Computed values

Magnéli phase Ti9O17 by HSE06 (remark: doubtful: the cell isn't fully relaxed) => mean atomic volume 10 Å3/atom; vs measured: volume = 10.53 Å³/atom (diffraction)
HgGe2O5 (P-1) by MACE-MPA-0+D3(BJ) (machine-learned potential) => mean atomic volume 12 Å3/atom
MgFePd6 (P4/mmm), (001) in-plane biaxial strain of -2% by PET-OMat-S (machine-learned potential) => mean atomic volume 15 Å3/atom
MgNbOsAl (F-43m) by vdW-DF => mean atomic volume 16 Å3/atom
LaPdIn2Si (I4mm) by PET-OMat-S (machine-learned potential) => mean atomic volume 23 Å3/atom
Al4As3Sb (R3m), -1% uniaxial strain along [0001] by HSE06 => mean atomic volume 24 Å3/atom
Fe2P2O7 (P21/c) by PBEsol => mean atomic volume 11 Å3/atom; vs measured: volume = 10.37 Å³/atom (296 K, diffraction)
Pb3HgS4 (P-43m) by HSE06 => mean atomic volume 33 Å3/atom
Ag2MgGeSe2Te2 (P1) by PBEsol => mean atomic volume 28 Å3/atom
Mn4Fe4Ni (I4/mmm) by MACE-MPA-0 (machine-learned potential) => mean atomic volume 12 Å3/atom
Pb2CrWO6 (Fm-3m), -1.6% [110] uniaxial strain by PBEsol => mean atomic volume 12 Å3/atom
SnGe2SSe2 (Imm2) by r²SCAN => mean atomic volume 24 Å3/atom
SrCuSF (P4/nmm) by r²SCAN => mean atomic volume 17 Å3/atom; vs measured: volume = 16.94 Å³/atom (diffraction)
UIrGa5 (P4/mmm), +1% [100] uniaxial strain by r²SCAN => mean atomic volume 18 Å3/atom; vs measured: unstrained UIrGa5 (P4/mmm): volume = 17.96 Å³/atom (diffraction)
Hf4CO (I41md) by r²SCAN => mean atomic volume 16 Å3/atom
BaSrY2O5 (P-1), (001) in-plane biaxial strain of +0.75% by PBEsol => mean atomic volume 16 Å3/atom
Ni7Sn (P-6m2) by HSE06 (remark: doubtful: the cells may be in different spin or electronic states, so their differences needn't come from the stated change) => mean atomic volume 12 Å3/atom
Rb4PtAs2 (R-3m) by PET-OMat-S (machine-learned potential) => mean atomic volume 41 Å3/atom
Ag2CuIn (P3m1), under 12 GPa pressure by PBEsol => mean atomic volume 15 Å3/atom
BeAu2F4 (I-42m) by PET-MAD-S 1.6 (machine-learned potential) => mean atomic volume 14 Å3/atom
Ni2Co3Ru5 (Amm2), Amm2 order with 30% unlike pairs by PBEsol => mean atomic volume 12 Å3/atom
Kr (krypton) (Fm-3m) by rVV10 => mean atomic volume 42 Å3/atom
La2SbSe (Fd-3m), -1.2% biaxial strain in the (001) plane by PBEsol => mean atomic volume 30 Å3/atom
cinnabar (HgS) (P3221) by HSE06+D3 => mean atomic volume 25 Å3/atom; vs measured: volume = 23.55 Å³/atom (diffraction)
AgTeS2 (Pmn21), under 4 GPa pressure by r2SCAN+D3(BJ)-ATM => mean atomic volume 22 Å3/atom
CaZrN2 (Imma) by PET-OMAD-S (machine-learned potential) => mean atomic volume 13 Å3/atom
C4OS5 (Pc), under 2 GPa pressure by r2SCAN+D3(BJ) => mean atomic volume 16 Å3/atom; vs measured: C4OS5 (Pc) at ambient pressure: volume = 18.66 Å³/atom (294 K, diffraction)
V3CuN (Pm-3m) by HSE06 => mean atomic volume 11 Å3/atom
W3ZrS7Te (P3m1), under 2 GPa pressure by GFN1-xTB (tight binding) => mean atomic volume 18 Å3/atom
BaSrGeAs2 (P21), +0.75% biaxial strain in the (001) plane by MACE-MPA-0 (machine-learned potential) => mean atomic volume 31 Å3/atom
V3Co7 (C2/m), (100) in-plane biaxial strain of -1% by r²SCAN => mean atomic volume 11 Å3/atom
Ag2AuSbTe4 (I-42m) by BEEF-vdW => mean atomic volume 35 Å3/atom